Simulation summary

Formula  Symmetry  Case  Functional  Remark  Result  lab value
Hg2SSe  P3m1  on the lattice of Cd2SSe  PBEsol  -  mean NN distance 2.567 Å; mean Hg-site bond distance (CN = 4) 2.583 Å  -
Au₄In₃Sn  Pmm2, orthorhombic  -3.6% uniaxial strain along [001], other dimensions held  PBE  -  electronic DOS in a window of about ±0.2 eV centered on the Fermi energy 0.314 states/eV per atom; uniaxial stress (tension positive) -4.325 GPa  -
La2Y2Si3  P-6m2  at 4.5 GPa  r2SCAN  -  electronic DOS in a window of about ±0.2 eV centered on the Fermi energy 0.860 states/eV per atom  -
HfSb  Pm-3m, cubic  on the lattice of HfPb  r2SCAN  -  electronic DOS in a window of about ±0.2 eV centered on the Fermi energy 1.056 states/eV per atom; average vF 4.716 10⁵ m/s  -
GaBNSb  R3m  -  PET-MAD-S 1.6 (machine-learned potential)  doubtful: it includes the strain energy of another functional's geometry  ΔHf 0.01 eV/atom  -
La₂NiZnO₆  R-3, rhombohedral  +3% uniaxial strain along [0001]  PBEsol  -  a-axis length 5.445 Å; c-axis lattice parameter 13.41 Å; D_calc 7.203 g/cm^3; mean NN distance 2.001 Å; minimum first-shell distance around Ni 1.880 Å; first-shell Ni bond distance (max.) 1.880 Å  -
BaPb₂Sn₃O₉  P4/mmm, tetragonal  -  MACE-MPA-0 (machine-learned potential)  -  cell volume per atom 14.2 Å³ per atom  -
D023 ZrAl3  I4/mmm  -  LDA  -  cell volume per atom 16.7 Å³ per atom  volume 17.26 Å³/atom (diffraction)
GaAlP₂  P3m1, trigonal  -  PBE  without LO-TO splitting  ω_max(Γ) 425 1/cm  -
MnCr₂O₄  F-43m, cubic  -1% biaxial strain in the (001) plane  PBEsol+U  -  largest atomic spin magnetic moment 4.542 μ_B  -
SnGe3Se4  -  sheet, -1.6% biaxial strain in its plane  HSE06@PBE  -  theoretical energy gap 1.18 eV  -
PtAg3  Pm-3m  -  PET-OMat-S (machine-learned potential)  -  ΔHf -0.01 eV/atom  -